Calculations on Pd₃S₂ [#155] with LDA yield a density of states within about 0.2 eV of the Fermi level of 0.322 states/eV per atom.
Calculations on ordered Ba₀.₅Sr₀.₅In₀.₂₅Ga₀.₇₅Al [#107] with r2SCAN yield a formation energy of -0.4 eV/atom.
Calculations on Cd₃HgZn₂Te₆ [#156] (at 0.5 GPa) with HISS+SOC yield a calculated smallest direct gap of 1.141 eV.
With HSE06, we obtain for Er2BiTe [R-3m] a calculated band gap of 0.0 eV.
With r2SCAN, we obtain for MgCd4S2Se3 [R3m] (remark: without LO-TO splitting) a highest zone-center phonon of 322 cm-1.
With r2SCAN, we obtain for HfSeH₂ [#160] (-2.25% biaxial strain in the (0001) plane) a volume of 12 Å³/atom.
Calculations on ZnAs [Pbca] with r2SCAN yield a longest distance from As to its first shell of neighbours of 2.660 Å.
With HSE06+D3(BJ), we obtain for magnesium telluride [#166] a calculated smallest direct gap of 2.975 eV. In the lab, MgTe (F-43m) shows a band gap of 3.5 eV (quoted in the Experimental column of Table 1).
With r2SCAN, we obtain for Sn₂Si₃C₃ [#6] (+1% biaxial strain in the (100) plane) a lattice constant a of 4.995 Å, a lattice constant b of 3.172 Å, a lattice constant c of 7.758 Å, a density of 4.849 g/cm³, a mean distance to the nearest neighbour of 1.972 Å and a shortest distance from Sn to its first shell of neighbours of 2.349 Å.
Calculations on Nb₄V₂C₃ [#157] with optB88-vdW yield a formation energy of -0.5 eV/atom.
With r2SCAN0, we obtain for ZnS [R3m] (on the lattice of ZnSe) a calculated band gap of 3.7 eV. When unstrained ZnS (β, F-43m) is measured, the band gap is 3.6 eV (0 K).
With optB88-vdW, we obtain for LaYPS [#160] a formation energy of -2.1 eV/atom.
Calculations on rocksalt lead(II) selenide [#225] with B3LYP yield a calculated smallest direct gap of 1.123 eV. Measurements on it find a smallest direct gap of 0.29 eV (rocksalt, 300 K, direct).
Calculations on LaScN₂ [#160] with r2SCAN yield a volume of 15 Å³/atom.
With LDA, we obtain for Pd₃Cd₂ [#139] a density of states within about 0.2 eV of the Fermi level of 0.311 states/eV per atom.
With MACE-MPA-0 (machine-learned potential), we obtain for GaAlNP [R3m] (+0.5% biaxial strain in the (0001) plane) an energy relative to the unstrained cell of 0.436 meV/atom and a mean in-plane stress, positive in tension of 0.879 GPa.
With MACE-MPA-0 (machine-learned potential), we obtain for Cd2Zn2SSe3 [R3m] a lowest optical phonon at the zone centre (negative if imaginary) of 27.57 cm⁻¹.
With PBEsol+DMFT, we obtain for LuCoSi [P4/nmm] a calculated band gap of 0.0 eV.
With PET-OMAD-S (machine-learned potential), we obtain for AlCu [#141] a formation energy of -0.2 eV/atom. As measured, AlCu (C2/m) has a formation enthalpy of -9.8 kcal/mol (298 K).
With BEEF-vdW, we obtain for Pb₂P₂Te₅ [#164] a lowest optical phonon at the zone centre (negative if imaginary) of -75.05 cm⁻¹.
With PBEsol, we obtain for Ni₄AuCuSn₂ [#38] (remark: without LO-TO splitting) a highest zone-center phonon of 237 cm-1.
With r2SCAN, we obtain for HfSiC₂ [#26] (-1.2% biaxial strain in the (001) plane) an energy relative to the unstrained cell of 3.780 meV/atom and a mean in-plane stress, positive in tension of -3.906 GPa.
Calculations on MgGaAl [#107] with PBEsol yield a density of states within about 0.2 eV of the Fermi level of 0.389 states/eV per atom, a mean Fermi velocity of 11.39 10⁵ m/s, a shear modulus (Hill average) of 14.68 GPa, a Young's modulus (Hill average) of 40.53 GPa, an elastic constant C11 of 73.40 GPa and an elastic constant C12 of 42.74 GPa.
Calculations on Ca₃GeF₂ [#63] (on the lattice of Ca3SnF2) with r2SCAN (remark: without LO-TO splitting) yield a highest zone-center phonon of 400 cm-1.
Calculations on KRhSe₂ [#160] (+1.5% biaxial strain in the (0001) plane) with PET-OMAD-S (machine-learned potential) yield a volume of 23 Å³/atom.
With HISS, we obtain for CuCo₅ [#189] a calculated band gap of 0.0 eV.
Calculations on chalcopyrite CuBS₂ (+2% biaxial strain in the (110) plane) with HSE03 yield a calculated band gap of 2.7 eV. In the lab, unstrained CuBS2 (I-42d) shows a band gap of 3.61 eV (powder, UV-Vis diffuse reflectance).
Calculations on CuPt-ordered GaP₀.₅As₀.₅ with PBEsol on HSE06 bands+SOC yield an electron mobility at 300 K (mean over directions) of 1607 cm²/(V s), an electron mobility at 300 K (in the basal plane) of 1833 cm²/(V s), an electron mobility at 300 K (along c) of 1155 cm²/(V s), an electron mobility at 300 K (in the strained plane, on average) of 1833 cm²/(V s), an electron mobility at 300 K (normal to the strained plane) of 1155 cm²/(V s) and a hole mobility at 300 K (mean over directions) of 465.2 cm²/(V s). Measurements on GaP0.5As0.5 (alloy, F-43m) find an electron mobility of 250 cm²/(V s) (single crystal, film, 1.5e+17 carriers per cm³, 300 K, epitaxial, n-type, Se, Te or Sn doped).
Calculations on Ti₂Ta₄CN₅ [#156] with PET-OMat-S (machine-learned potential) yield a shear modulus (Hill average) of 174.3 GPa, a Young's modulus (Hill average) of 436.1 GPa, an elastic constant C11 of 546.8 GPa, an elastic constant C12 of 155.9 GPa, an elastic constant C13 of 131.0 GPa and an elastic constant C33 of 708.7 GPa.
With HSE12s, we obtain for Mo₂P₃ [#187] a volume of 15 Å³/atom.
Calculations on MgZr3N [Pm-3m] with LAK yield a volume of 19 Å³/atom.
Calculations on corundum vanadium trioxide with PBEsol+DMFT yield a largest lasting moment of a d shell in the paramagnet of 1.088 μB, a largest instantaneous moment of a d shell of 1.884 μB and a mass enhancement of the quasiparticles of 3.064.